Rb2KAu3Bi2 [R-3m] by r2SCAN => lattice constant a 6.485 Å, lattice constant c 22.26 Å, density 7.488 g/cm³, mean distance to the nearest neighbour 3.114 Å
W4Te7S [Pm], under biaxial strain of -0.75% in the (001) plane by r2SCAN+D3(BJ) => lattice constant a 6.118 Å, lattice constant b 3.428 Å, lattice constant c 14.27 Å, density 9.217 g/cm³, mean distance to the nearest neighbour 2.683 Å, shortest distance from W to its first shell of neighbours 2.506 Å
Ti3NbFe [C2/m], under 4 GPa pressure by r2SCAN => lattice constant a 15.60 Å, lattice constant b 2.973 Å, lattice constant c 6.687 Å, density 6.417 g/cm³, mean distance to the nearest neighbour 2.578 Å, shortest distance from Fe to its first shell of neighbours 2.506 Å
VCoGe2 [P4/nmm], under biaxial strain of +1% in the (001) plane by r2SCAN => lattice constant a 3.667 Å, lattice constant c 8.099 Å, density 7.782 g/cm³, mean distance to the nearest neighbour 2.480 Å, shortest distance from Co to its first shell of neighbours 2.326 Å, longest distance from Co to its first shell of neighbours 2.783 Å
Ag5Li3 [P4/mmm] by r2SCAN => lattice constant a 2.893 Å, lattice constant c 16.80 Å, density 6.615 g/cm³, mean distance to the nearest neighbour 2.831 Å, longest distance from Li to its first shell of neighbours 3.148 Å
BaCaCdSb2 [Cmc21], uniaxial [100] strain of +2% by HSE06 => lattice constant a 4.853 Å, lattice constant b 18.64 Å, lattice constant c 7.449 Å, density 5.256 g/cm³, mean distance to the nearest neighbour 3.087 Å, shortest distance from Ca to its first shell of neighbours 3.180 Å
MnP-type IrSi [Pnma], uniaxial [010] strain of +1.5% by r2SCAN => lattice constant a 5.526 Å, lattice constant b 3.318 Å, lattice constant c 6.223 Å, density 12.82 g/cm³, mean distance to the nearest neighbour 2.409 Å, shortest distance from Ir to its first shell of neighbours 2.409 Å; vs lab value: IrSi (Pnma): a = 5.546 Å (powder, on the paper's own axes); unstrained IrSi (MnP type, Pnma): density = 13.067 g/cm³ (X-ray density)
Zn3SSeTe [Imm2], uniaxial [010] strain of -3% by r2SCAN => lattice constant a 4.061 Å, lattice constant b 3.941 Å, lattice constant c 17.35 Å, density 5.202 g/cm³, mean distance to the nearest neighbour 2.433 Å, shortest distance from Se to its first shell of neighbours 2.445 Å